Computed values

Formula  Space group  observed  Theory  Result
monoclinic Tl2VHCl6  P21/c, #14  -  r²SCAN+U+rVV10  shortest H–Cl bond length 1.55 Å; shortest V–Cl bond length 2.36 Å; shortest Tl–Cl bond length 3.09 Å
monoclinic Sc2Mo2Ge2C  C2/m, #12  -  r²SCAN  L* (CIELAB colour) 76; CIELAB a* -1; CIELAB b* (+ yellow, − blue) -2; colour coordinate C* (CIELAB) 3
monoclinic Ba6RhIr  C2/m, #12  -  r²SCAN+rVV10  V/N 46.8 A^3/atom
K2CoCl4  P21/c  -  r²SCAN+U+rVV10  E_form -1.75 eV per atom
YNi4In8  I4/mmm  -  r²SCAN  interband ε2 at 0.5 eV 61; interband ε2 at 0.75 eV 46; interband ε2 at 1 eV 37; interband ε2 at 1.25 eV 24; interband ε2 at 1.5 eV 21; interband ε2 at 2 eV 25
triclinic NaP15  P-1, #2  -  r²SCAN+rVV10 shifted to the HSE06 gap  refractive index at 589 nm at 50° to the c axis 3.09; refractive index at 589 nm at 42° to the c axis 3.22; refractive index for 589 nm light polarised at an angle of 44° to the b-axis 3.60
tetragonal Y2Pt4Ga3Sn  P-4m2, #115  -  r²SCAN  L* (CIELAB colour) 77; CIELAB a* 0.00; CIELAB b* (+ yellow, − blue) 8; colour coordinate C* (CIELAB) 8
hexagonal WMo3Te4S4  P-6m2, #187  -  r²SCAN+rVV10  reflectivity for light of wavelength 450 nm 42 %; reflectivity for light of wavelength 550 nm 41 %; reflectivity for light of wavelength 633 nm 43 %; reflectivity for light of wavelength 650 nm 44 %
trigonal Rb3SrMg2F9  P-3m1, #164  -  r²SCAN  me* (∥ ab) 0.49 m₀; electron effective mass along [001] 0.50 m₀
Sc2ZrNi3  Cmmm  -  r²SCAN  principal EFG component Vzz at the Sc site 0.35 ×10²¹ V/m²; EFG asymmetry parameter η at the Sc site 0.91; magnitude of CQ(Sc) 1.85 MHz; highest-frequency Sc NQR line 0.361 MHz; principal EFG component Vzz at the Zr site 1.10 ×10²¹ V/m²; EFG asymmetry parameter η at the Zr site 0.32
rhombohedral MnFeN2  R3m, #160  -  r²SCAN  incompressibility 158 GPa
monoclinic RbKFe2S4  C2, #5  -  r²SCAN+rVV10  mh* (13° from c) 0.75 m₀; mh* along b 1.4 m₀; valence-band hole effective mass at an angle of 13° to the reciprocal axis a* 5.5 m₀
orthorhombic V12PtSi3  Pmmm, #47  -  r²SCAN  incompressibility 215 GPa
monoclinic Rb2PuZrSe4  P2/m, #10  -  r²SCAN+rVV10  partial DOS of Pu 6d states at EF per eV and Pu atom 0.22; partial DOS of Pu 5f states at EF per eV and Pu atom 1.68; partial DOS of Zr 4d states at EF per eV and Zr atom 1.18; partial DOS of Se 4p states at EF per eV and Se atom 0.053
monoclinic CuC4ONH7Cl  C2/m, #12  volume = 10.60 Å³/atom (100 K, diffraction)  r²SCAN+rVV10  V/N 10.0 A^3/atom
rhombohedral K2Pb(OH)6  R-3, #148  -  r²SCAN  formation energy relative to the convex hull 0.0 meV per atom; cohesive energy 3.64 eV per atom; ρ_calc 3.94 g/cc; heat of formation with spin-orbit effects included -1.249 eV per atom